Ag5Ge2 in R-3m by MACE-MPA-0 (machine-learned potential) → elastic stiffness c44 15.53 GPa, VRH Poisson's ratio 0.401, longitudinal wave velocity of the polycrystalline aggregate 3.275 km/s, vt (polycrystal) 1.333 km/s, Debye temperature from elastic constants 168.5 K
Heusler InAg2Tm by PET-OMat-S (machine-learned potential) → heat of formation -0.35 eV/atom
NiAs-type CrSb in P63/mmc, no spin by GGA-PBEsol (remark: doubtful) → mean Fermi speed 1.923 10⁵ m/s
ZrHfGe2O8 in P-4m2 by LAK (remark: doubtful: it includes the strain energy of another functional's geometry) → heat of formation -2.78 eV/atom
rutile GeO2, biaxial ε∥ = +1%, (001) plane by GGA-PBE (remark: doubtful) → ε∞ (isotropic average) 4.608, zero-frequency electronic refractive index (directional average) 2.147 [expt.: unstrained GeO2 (P42/mnm): electronic permittivity = 4.1 (in the basal plane); unstrained GeO2 (crystalline, 6-coordinated Ge, P42/mnm): refractive index = 2.016 (at 589 nm, mean over crystal directions if anisotropic)]
Mg3SSeTe in P3m1, +1% uniaxial strain along [11-20] by CHGNet 0.3.0 (machine-learned potential) → atomic volume 27.8 Å^3/atom
AlGa2In2P5 in C222 by GFN1-xTB (tight binding) → Hill-averaged shear modulus GH 32.81 GPa, E_Hill 85.49 GPa, highest phonon frequency at q = 0 for the cell used in the calculation 387.7 cm^-1, ΔE relative to the Imm2 configuration -3.820 meV per atom, VRH Poisson's ratio 0.303, estimated Vickers hardness (empirical correlation) 4.954 GPa
Ni4MnB2Ge in I4/mcm by GGA-PBE → maximum local spin moment 2.440 μ_B
GeC in Cm, under uniaxial strain of +1.2% in the [010] direction by PET-OMAD-S (machine-learned potential) → strain energy per atom 1.609 meV per atom, uniaxial stress (tension positive) 3.354 GPa
InZnY in Imma by PET-OMat-S (machine-learned potential) → incompressibility 60 GPa
Hf2SiGe3N8 in Cm by GLLB-SC → computed minimum vertical band gap 2.393 eV
SbVS4 in P63/mmc, FM by LDA (remark: doubtful: it includes the strain energy of another functional's geometry) → heat of formation -0.52 eV/atom